| crystal | symmetry | experiment | functional | remark | result |
|---|---|---|---|---|---|
| La₂Rh₃Sn₅ intermetallic | #72 | volume 22.12 Å³/atom (diffraction) | DFT-PBE | - | cell volume per atom 23.1 Å³ per atom |
| CsAcPo2 | R3m | - | HSEsol | - | cell volume per atom 47.5 Å³ per atom |
| calcium zinc phosphide CaZn₂P₂ | #164 | - | r²SCANh | - | calculated E_g (direct) 1.96 eV; crystallographic density D_x 4.06 g/cc; energy relative to competing phases -109 meV per atom |
| sodium europium chloride NaEuCl₃ | #161 | - | r²SCAN+rVV10 | - | crystallographic density D_x 3.40 g/cc; energy relative to competing phases 62 meV per atom; crystal binding energy relative to isolated atoms 3.99 eV/atom |
| barium lanthanum oxide BaLa₂O₄ | #227 | - | DFT (r2SCAN) | - | crystallographic density D_x 5.51 g/cc; crystal binding energy relative to isolated atoms 6.45 eV/atom |
| Mg₃CaGeN₄ | #8 | - | DFT (r2SCAN) | - | net magnetic moment μ 0.00 μB per atom |
| Na2AlMoF6 | I4/mmm | - | r²SCAN+U | - | E_form -2.73 eV/atom |
| EuMgGa intermetallic | #62 | - | DFT (r2SCAN) | - | shear modulus G 24.4 GPa; E 61 GPa |
| lithium iron oxide Li₄FeO₅ | #87 | - | r²SCAN+U | - | largest atomic magnetic moment 2.81 μB; magnetisation μ_0M 0.64 T; magnitude of the spin polarisation P at the Fermi energy 81 %; energy change from FM to the most stable non-FM ordering 31 meV per magnetic atom |
| Zr₂SBr₂ | #166 | - | DFT-PBE | - | E_form -1.39 eV/atom |
| strontium cobalt oxide Sr₃CoO₅ | #160 | - | r²SCAN+U | - | crystallographic density D_x 4.85 g/cc; energy relative to competing phases 58 meV per atom |
| zinc germanium dinitride | #26 | ZnGeN2 (Pna21): band gap 3.2 eV | DD-r²SCANH with spin-orbit coupling | - | calculated energy band gap 3.15 eV |
| barium lanthanum nickel oxide BaLaNiO₄ | #107 | - | DFT (r2SCAN) | - | crystallographic density D_x 6.86 g/cc; energy relative to competing phases 27 meV per atom; crystal binding energy relative to isolated atoms 5.72 eV/atom; density of states at the Fermi level 0.11 per eV per atom |
| hafnium zirconium oxide HfZr₂O₆ | #137 | - | hybrid DFT (HSE06) | - | calculated energy band gap 5.85 eV |
| BPH₃F₅ | #11 | - | r²SCAN+D4 | - | net magnetic moment μ 0.00 μB per atom |
| Ni₂Cu₃SbO₆ | #12 | - | DFT (r2SCAN) | - | crystallographic density D_x 6.27 g/cc; energy relative to competing phases -35 meV per atom; crystal binding energy relative to isolated atoms 4.47 eV/atom |
| iodine oxytrifluoride | #19 | - | HSE06+D3 | - | cell volume per atom 15.9 Å³ per atom |
| cesium radium vanadium fluoride Cs₂Ra₂V₃F₁₂ | #148 | - | r²SCAN+U | the magnetic order is undecided | largest atomic magnetic moment 2.21 μB; magnetisation μ_0M 0.11 T; energy change from FM to the most stable non-FM ordering -101 meV per magnetic atom |
| La3ZrAs5 | P63/mcm | - | DFT-PBE | - | E_form -1.29 eV/atom |
| scandium osmium beryllium silicide Sc₃Os₃BeSi₂ | #189 | - | DFT (r2SCAN) | - | crystallographic density D_x 9.58 g/cc; crystal binding energy relative to isolated atoms 6.21 eV/atom; density of states at the Fermi level 0.669 per eV per atom |
| Ta₃UC₂N₂ | #164 | - | DFT (r2SCAN) | - | crystallographic density D_x 14.73 g/cc; energy relative to competing phases 52 meV per atom; crystal binding energy relative to isolated atoms 7.81 eV/atom; density of states at the Fermi level 0.18 per eV per atom |
| Mn₂Au₄ZnAl intermetallic | #123 | - | DFT-PBE | - | E_form -0.19 eV/atom |
| indium trichloride | #167 | - | r²SCAN+rVV10 | - | net magnetic moment μ 0.00 μB per atom |
| lithium tantalum tungsten boride LiTa₂W₂B₅ | #63 | - | DFT-PBE | - | cell volume per atom 10.6 Å³ per atom |